Calculated properties

compound  space group  system  theory  remark  ionization potential [eV]  measured
In₂Ga₂AlP₅(11-20) surface  R3m  4.0 Å thin film  PBEsol  -  5.62  -
TiSn₂S₃Se₃  -  2D form  HSE06  doubtful: the step to a band edge, which was taken from another method's bands, may not hold here  6.23  -
ZnTe(10-10) surface  P6₃mc  8.7 Å thin film  PBEsol  -  4.39  ZnTe (cubic): ionisation energy = 5.76 eV (298 K, photoelectric threshold)
SbBr₃  C2/m  2D form, N = 2 layers  PBE+D3(BJ)  -  6.59  -
orthorhombic MgSiN₂(010) surface  Pna2₁  9.7 Å thin film  HSE06@PBE  -  6.39  -
beta-TeO₂  Pbca  2D form, 1 monolayer  revPBE+D3(BJ)  -  5.88  -
Ca₂SeTe(11-20) surface  R3m  9.5 Å thin film  rev-vdW-DF2  -  5.31  -
InGa₂AlP₄(010) surface  Cm  9.9 Å thin film  PBE+D3(BJ)  -  5.41  -
CuInSe₂(100) surface  Pmn2₁  4.1 Å thin film  PBE  -  4.93  CuInSe2 (I-42d): ionisation energy = 5.65 eV (single crystal, (011) face, photoelectron spectroscopy)
In₂SeS  R3m  2D form, N = 3 layers  HSE06@PBE  doubtful  6.34  -
Cu2SnS3  Cc  (010) surface, 17.1 Å film  PBEsol  -  4.97  Cu2SnS3 (Cc): ionisation energy = 5.18 eV (powder, photoemission yield spectroscopy)
zinc-blende GaSb  F-43m  (110) surface, 17.1 Å film  LDA  -  4.63  ionisation energy = 4.91 eV ((110) face)